Cs3Tb2Br9 (R-3c): calculated and measured properties

Volume
- calculated, r²SCAN+rVV10: 36.16 Å³/atom
- expt.: 36.05 Å³/atom (diffraction)